Simulation summary

[SevenNet-0 (machine-learned potential)] InGa2AlO6 (R3, no. 146), +3% (0001) biaxial strain: volume = 11 Å³ per atom
[PET-MAD-S 1.6 (machine-learned potential)] Hf3NbN4 (P2/m): volume = 11 Å³ per atom
[DFT-PBE] Nb5Ga13 (Cmmm, no. 65), -1% [001] uniaxial strain: volume = 16 Å³ per atom [measured: unstrained Nb5Ga13 (Cmmm): volume = 15.99 Å³/atom (diffraction)]
[PBE+D3(BJ)] TiMoS3Se (P3m1, no. 156): energy of formation = -1.0 eV per atom
[rev-vdW-DF2] W3GeSi5 (Cm, no. 8): density of states within about 0.2 eV of the Fermi level = 0.107 states/eV per atom
[LAK] yavapaiite-type BaGeP2O8: calculated band gap = 5.4 eV
[PBE+D3(BJ)] ZnGeN2 (P-6m2), at 1.5 GPa: change in volume = -2.070 %
[PET-OMAD-S+D3(BJ) (machine-learned potential)] Al2TeSe (R3m, no. 160): volume = 26 Å³ per atom
[PBE+U] EuPt6Ga2Al4 (Immm, no. 71): largest spin moment on one atom = 6.700 μB
[DFT-PBEsol] In2GaAlO6 (P-6m2, no. 187), -1.5% (0001) biaxial strain: strain normal to the (0001) plane = 1.351 %
[PET-OMat-S (machine-learned potential)] Ti2PdNiSi4 (Pm, no. 6): lowest optical phonon at the zone centre (negative if imaginary) = 130.3 cm⁻¹
[DFT-PBE] TiSnS4, 2D sheet, isotropic in-plane strain of +1%: calculated band gap = 0.2 eV
[DFT-PBE] Zn2SSe (P-4m2, no. 115), under uniaxial strain of +2.4% in the [001] direction, other dimensions fixed (remark: without LO-TO splitting): top optical phonon = 262 cm⁻¹
[DFT-PBEsol] NdAu2Ge2 (I4/mmm, no. 139): volume = 20 Å³ per atom
[DFT-r2SCAN] SrPbPBr (Pmm2, no. 25): hole mass (harmonic mean over directions) = 1.100 m_e
[DFT-PBE] 14H-SiC: energy of formation = -0.3 eV per atom [measured: SiC (phase not stated): formation enthalpy = -15 kcal/mol (298 K)]
[DFT (LDA)] CrCl2 (Pnn2, no. 34): lattice constant a = 5.664 Å, lattice constant b = 6.055 Å, lattice constant c = 3.349 Å, density = 3.554 g/cm³, mean distance to the nearest neighbour = 2.326 Å [measured: CrCl2 (Pnnm): density = 2.93 g/cm³]
[MS2] CaTiO2S (P4/mmm, no. 123): mean electron mass = 0.48 electron masses
[HSE06@PBE] GaSe, 2D sheet, uniaxial strain εxx = +1.5%, x ∥ shortest lattice vector: calculated smallest direct gap = 2.743 eV
[PET-OMat-S (machine-learned potential)] Pd4SiGe3 (R3, no. 146): shear modulus (Hill average) = 15.97 GPa, Young's modulus (Hill average) = 45.86 GPa, elastic constant C11 = 137.4 GPa, elastic constant C12 = 113.5 GPa, elastic constant C13 = 100.9 GPa, elastic constant C33 = 179.1 GPa
[PET-OMat-S (machine-learned potential)] Hf2Si3C5 (R3m), +2% biaxial strain in the (0001) plane: volume = 13 Å³ per atom
[DFT-PBEsol] Hf3Nb2Mo3N8 (Pm, no. 6), -1.5% [100] uniaxial strain: longest distance from Hf to its first shell of neighbours = 2.278 Å, mean transverse strain = 0.391 %
[rev-vdW-DF2] Ba2SnTiO6 (P4/mmm): calculated smallest direct gap = 2.055 eV
[PET-OMAD-S (machine-learned potential)] HfTi (Pm-3m): volume = 19 Å³ per atom